First-principles data

Compound & Space group & Case & Theory & Remark & Result & measured \\
\hline
Ti$_{2}$PbBaO$_{6}$ & #25 & - & PBE & doubtful & hole mass (harmonic mean over directions) 1.461 m_e & - \\
Al$_{3}$AsSb$_{2}$ & #119 & - & SCAN & - & hole mass (harmonic mean over directions) 0.203 m_e & - \\
NbLiO$_{3}$ & #63 & - & PBE & - & density 3.432 g/cm³; mean distance to the nearest neighbour 1.913 Å; lattice constant a 6.607 Å; lattice constant b 7.643 Å; lattice constant c 5.667 Å; shortest distance from Nb to another atom 1.785 Å & NbLiO3 (trigonal, R3c): density = 4.64 g/cm³ (X-ray density) \\
Nb4C3N & Pm-3m & - & PET-MAD-S 1.6 (machine-learned potential) & - & formation energy -0.80 eV per atom & - \\
ordered Ba$_{0.25}$Sr$_{0.75}$CrO$_{3}$ & #1 & - & PBE+U & - & largest spin moment on one atom 2.080 μB & - \\
HgGdRbSe$_{3}$ & #63 & - & PBE+U & - & formation energy -1.44 eV per atom & - \\
CoMnLu & #74 & keeping the ScMnCo lattice & PBEsol & - & density of states within about 0.2 eV of the Fermi level 0.914 states/eV per atom; spin polarisation near the Fermi level 9.63 %; largest spin moment on one atom 0.823 μB & - \\
NbW$_{2}$MoC$_{4}$ & #25 & keeping the CrW$_{2}$NbC$_{4}$ lattice & PBEsol & - & mean distance to the nearest neighbour 2.149 Å; mean distance from the Mo site to its 6 nearest neighbours 2.162 Å & - \\
TaNb3N4 & C2 & - & HSE06 & - & computed band gap 0.91 eV & - \\
La5Sn3 & P63/mcm & +2% biaxial strain in the (10-10) plane & PBEsol & - & lattice constant c 6.947 Å; density 6.486 g/cm³; mean distance to the nearest neighbour 3.264 Å; shortest distance from Sn to its first shell of neighbours 3.207 Å; longest distance from Sn to its first shell of neighbours 4.079 Å; strain normal to the (10-10) plane -1.471 % & - \\
B$_{3}$Al$_{2}$P$_{5}$ & #5 & - & PBE & - & hole mass (harmonic mean over directions) 0.321 m_e & - \\
Ga$_{3}$SbAs$_{2}$ & #156 & - & PBE & - & bulk modulus 53 GPa & - \\
B4N3P & P-6m2 & - & rev-vdW-DF2 & - & volume 10.7 Å³ per atom & - \\
Cd4SeSTe2 & P2/m & - & MACE-MPA-0 (machine-learned potential) & - & formation energy -0.38 eV per atom & - \\
ordered W$_{0.5}$Mo$_{0.5}$O$_{3}$ & #4 & +1.6% biaxial strain parallel to (001) & PBE0@PBE & - & computed band gap 3.59 eV & - \\
Zn3SO2 & Cmc21 & - & PBE & - & computed smallest direct gap 1.234 eV & - \\
BeHgS$_{2}$ & #156 & - & PBEsol & - & hole mass (harmonic mean over directions) 0.355 m_e; shear modulus (Hill average) 29.37 GPa; Young's modulus (Hill average) 77.28 GPa; elastic constant C11 92.11 GPa; elastic constant C12 45.62 GPa & - \\
ordered Si$_{0.5}$Ge$_{2.5}$N$_{4}$ & #6 & +1.5% strain along the [001] axis, no transverse cell relaxation & PBEsol & - & electron effective mass 0.28 electron masses & - \\
Na & #194 & - & PBEsol & - & volume 36.4 Å³ per atom & volume = 37.81 Å³/atom (5 K, diffraction) \\
Nb2W2Se7Te & Cm & -3% biaxial strain in the (100) plane & PBE+D3(BJ) & doubtful & density of states within about 0.4 eV of the Fermi level 0.509 states/eV per atom & - \\
Ag5FI4 & I4/mmm & - & GFN1-xTB (tight binding) & - & lowest optical phonon at the zone centre (negative if imaginary) -73.67 cm⁻¹ & - \\
NbZr$_{2}$Hf$_{2}$N$_{5}$ & #166 & - & PET-OMat-S (machine-learned potential) & - & formation energy -1.66 eV per atom & - \\
ScB$_{2}$N$_{3}$ & #156 & keeping the AlB$_{2}$N$_{3}$ lattice & PBEsol & - & computed smallest direct gap 1.414 eV & - \\
ordered ZrGe$_{0.5}$Si$_{0.5}$O$_{4}$ & #82 & - & PBEsol & - & formation energy -2.95 eV per atom & - \\